First-principles data

Cd₄SnSe₃Te₂ (space group R3m) by DFT (r2SCAN) => density ρ 6.826 g/cc, mean nearest-neighbour distance 2.931 Å, length of lattice vector a 4.189 Å, unit-cell edge length c 50.94 Å, ⟨dNN⟩ (Cd site, 6-fold coordination) 2.949 Å
Ba₂CaO₃ (space group Immm) by hybrid DFT (HSE06) => density ρ 5.387 g/cc, mean nearest-neighbour distance 2.551 Å, length of lattice vector a 3.691 Å, unit-cell edge length c 11.40 Å, ⟨dNN⟩ (Ca site, 6-fold coordination) 2.534 Å
dizinc titanate (Zn₂TiO₄) (space group Imma) by DFT (r2SCAN) => density ρ 5.337 g/cc, mean nearest-neighbour distance 1.974 Å, length of lattice vector a 5.882 Å, lattice parameter b 5.960 Å, unit-cell edge length c 8.615 Å, ⟨dNN⟩ (Ti site, 6-fold coordination) 1.976 Å; vs experiment: Zn2TiO4 (spinel, Fd-3m): density = 5.12 g/cm³
Ca₄ZnHg₃As₄ (space group P1) by DFT (r2SCAN) => density ρ 6.246 g/cc, mean nearest-neighbour distance 2.741 Å, length of lattice vector a 5.576 Å, lattice parameter b 8.069 Å, unit-cell edge length c 8.119 Å, mean bond length at the Zn site for 4-fold coordination 2.598 Å
Sr₄PoS₃ (space group Pm-3m) by DFT (r2SCAN) => density ρ 4.385 g/cc, mean nearest-neighbour distance 3.143 Å, length of lattice vector a 6.285 Å, mean bond length at the Po site for 6-fold coordination 3.143 Å, mean bond length at the S site for 6-fold coordination 3.143 Å
MgZn₃Se₂Te₂ (space group C2) by DFT (r2SCAN) => density ρ 4.950 g/cc, mean nearest-neighbour distance 2.528 Å, length of lattice vector a 13.29 Å, lattice parameter b 5.970 Å, unit-cell edge length c 5.975 Å, lattice angle β of the conventional cell 116.3 deg
Ni₄TeS₃ (space group Pm) by r2SCAN+rVV10 => density ρ 5.579 g/cc, mean nearest-neighbour distance 2.200 Å, length of lattice vector a 6.260 Å, lattice parameter b 3.628 Å, unit-cell edge length c 6.381 Å, lattice angle β of the conventional cell 109.6 deg
CsRbPdH₄ (space group P-4n2) by DFT (r2SCAN) => density ρ 3.402 g/cc, mean nearest-neighbour distance 2.056 Å, length of lattice vector a 6.055 Å, unit-cell edge length c 8.756 Å, mean bond length at the Cs site for 8-fold coordination 3.088 Å, mean bond length at the Rb site for 8-fold coordination 3.088 Å
Ti2PtPdCu2Al2 (space group P-4m2) by DFT (r2SCAN) => density ρ 8.419 g/cc, mean nearest-neighbour distance 2.641 Å, length of lattice vector a 4.310 Å, unit-cell edge length c 6.140 Å, ⟨dNN⟩ (Pd site, 8-fold coordination) 2.643 Å
K₂HfI₆ (space group R-3) by r2SCAN+D3(BJ) => density ρ 4.564 g/cc, mean nearest-neighbour distance 2.995 Å, length of lattice vector a 8.143 Å, unit-cell edge length c 19.35 Å, ⟨dNN⟩ (K site, 6-fold coordination) 3.668 Å
HgZnSe₂ (space group Pna2₁) by DFT (r2SCAN) => density ρ 6.802 g/cc, mean nearest-neighbour distance 2.507 Å, length of lattice vector a 7.206 Å, lattice parameter b 8.373 Å, unit-cell edge length c 6.861 Å, mean bond length at the Se site for 4-fold coordination 2.566 Å
ScNaS2 (space group R-3m) by DFT (r2SCAN) => density ρ 2.733 g/cc, mean nearest-neighbour distance 2.662 Å, length of lattice vector a 3.760 Å, unit-cell edge length c 19.65 Å, ⟨dNN⟩ (Na site, 6-fold coordination) 2.849 Å; vs experiment: a = 3.751, c = 19.744 Å (α-NaFeO2 type)
VRu₂ (space group Immm) by DFT (r2SCAN) => density ρ 10.38 g/cc, mean nearest-neighbour distance 2.645 Å, length of lattice vector a 2.708 Å, lattice parameter b 3.679 Å, unit-cell edge length c 8.127 Å, ⟨dNN⟩ (Ru site, 12-fold coordination) 2.675 Å
Rb₂NaBeF₆ (space group Fm-3m) by DFT (r2SCAN) => density ρ 3.874 g/cc, mean nearest-neighbour distance 2.045 Å, length of lattice vector a 8.160 Å, ⟨dNN⟩ (Be site, 6-fold coordination) 1.762 Å
TaNi₃ (space group Pm-3n) by DFT (r2SCAN) => density ρ 12.08 g/cc, mean nearest-neighbour distance 2.374 Å, length of lattice vector a 4.613 Å, ⟨dNN⟩ (Ta site, 12-fold coordination) 2.579 Å
LuTaN₂O (space group Ima2) by DFT (PBEsol) => density ρ 11.10 g/cc, mean nearest-neighbour distance 2.061 Å, length of lattice vector a 7.753 Å, lattice parameter b 5.502 Å, unit-cell edge length c 5.613 Å, ⟨dNN⟩ (Lu site, 5-fold coordination) 2.287 Å
ZnZr₃ (space group Pmmn) by DFT (r2SCAN) => density ρ 6.782 g/cc, mean nearest-neighbour distance 2.991 Å, length of lattice vector a 5.083 Å, lattice parameter b 5.997 Å, unit-cell edge length c 5.447 Å, ⟨dNN⟩ (Zn site, 12-fold coordination) 3.078 Å
CsIrSe2 (space group R3m) by DFT (r2SCAN) => density ρ 7.804 g/cc, mean nearest-neighbour distance 2.779 Å, length of lattice vector a 3.918 Å, unit-cell edge length c 23.20 Å, ⟨dNN⟩ (Cs site, 16-fold coordination) 3.864 Å
Pb₂TiF₈ (space group C2/m) by rVV10 => density ρ 5.708 g/cc, mean nearest-neighbour distance 2.079 Å, length of lattice vector a 10.34 Å, lattice parameter b 7.622 Å, unit-cell edge length c 4.798 Å, lattice angle β of the conventional cell 109.0 deg
Au₂ZnGeS₃Te (space group Cm) by DFT (r2SCAN) => density ρ 6.675 g/cc, mean nearest-neighbour distance 2.346 Å, length of lattice vector a 8.020 Å, lattice parameter b 7.671 Å, lattice angle β of the conventional cell 123.1 deg, ⟨dNN⟩ (Au site, 5-fold coordination) 2.743 Å
Zr₂PbAsTe₂ (space group P-4m2) by r2SCAN+D3(BJ) => density ρ 8.407 g/cc, mean nearest-neighbour distance 2.984 Å, length of lattice vector a 4.078 Å, unit-cell edge length c 8.549 Å, ⟨dNN⟩ (Pb site, 8-fold coordination) 2.948 Å
CsCl-type LuHg (space group Pm-3m) by DFT (PBEsol) => density ρ 13.45 g/cc, mean nearest-neighbour distance 3.111 Å, length of lattice vector a 3.592 Å, ⟨dNN⟩ (Lu site, 8-fold coordination) 3.111 Å; vs experiment: a = 3.607 Å (diffraction)
Hf₃Co₆Al₂In (space group Immm) by DFT (r2SCAN) => density ρ 10.46 g/cc, mean nearest-neighbour distance 2.580 Å, length of lattice vector a 4.291 Å, lattice parameter b 6.078 Å, unit-cell edge length c 12.88 Å, mean bond length at the Al site for 8-fold coordination 2.602 Å
trirubidium phosphide (Rb₃P) (space group P6₃/mmc) by hybrid DFT (HSE06) => density ρ 2.916 g/cc, mean nearest-neighbour distance 3.466 Å, length of lattice vector a 5.985 Å, unit-cell edge length c 10.55 Å, average distance from the Rb site to the atoms in its nearest-neighbour shell 3.797 Å